h-BN, [1-100] axis strained uniaxially by -0.8%; rVV10; cell length a: 2.505 Å; unit-cell edge length c: 6.652 Å; density: 2.269 g/cm³; mean nearest-neighbour (NN) spacing: 1.446 Å; shortest B–X distance (X in the first shell): 1.446 Å; longest B–neighbour distance in the first coordination sphere: 1.452 Å [lab value: unstrained BN (hexagonal (h-BN), P63/mmc): a = 2.504, c = 6.66 Å; unstrained BN (hexagonal, P63/mmc): density = 2.2 g/cm³]
NaBS2 (R3m); HSE06@PBE; theoretical energy gap: 1.5 eV
Sn5MgO6 (P4mm); LDA; ΔH_f: -1.5 eV per atom
TiSiP2I2 (Pm), at 0.5 GPa; r2SCAN+D3(BJ); cell length a: 6.385 Å; b-axis length: 3.553 Å; unit-cell edge length c: 6.775 Å; density: 4.233 g/cm³; mean nearest-neighbour (NN) spacing: 2.454 Å
PbSiSb2 (R3m); rev-vdW-DF2; cell volume per atom: 35 Å3/atom
CdSnS2 (P-6m2); GGA-PBE (remark: doubtful: it includes the strain energy of another functional's geometry); ΔH_f: -0.3 eV per atom
Sr3BiNiO6 (C2/c); PBE+U; cell volume per atom: 16 Å3/atom
Mn5Si3 (P6_3/mcm), biaxially strained by +3% in the (0001) plane; r²SCAN; cell volume per atom: 11 Å3/atom [lab value: unstrained Mn5Si3 (P63/mcm): volume = 12.38 Å³/atom (diffraction)]
BaPbTi2O6 (P4/mmm); PET-MAD-S 1.6 (machine-learned potential); cell volume per atom: 12 Å3/atom
ZnGeN2 (P-6m2); LDA; cell volume per atom: 12 Å3/atom [lab value: ZnGeN2 (Pna21): volume = 11.40 Å³/atom (diffraction)]
NaLiO (P6_3/mmc); LDA; theoretical energy gap: 3.4 eV
SnSiO4 (F-43m); GGA-PBEsol; theoretical energy gap: 2.9 eV
CuAu-ordered InGaSb2 (P-4m2), -2.4% uniaxial strain along [100]; GGA-PBEsol; unit-cell edge length c: 6.394 Å; density: 5.697 g/cm³; mean nearest-neighbour (NN) spacing: 2.693 Å; shortest Sb–X distance (X in the first shell): 2.655 Å; longest Sb–neighbour distance in the first coordination sphere: 2.798 Å; mean transverse strain ε_trans: 0.642 %
wurtzite ZnSe (P63mc); GGA-PBE; theoretical E_g^dir: 1.176 eV [lab value: band gap = 2.79 eV (wurtzite, 0 K)]
ordered K0.25Li1.75O (P-43m); PBE+D2; cell volume per atom: 10 Å3/atom
TaGe (I41md); GGA-PBEsol; cell volume per atom: 18 Å3/atom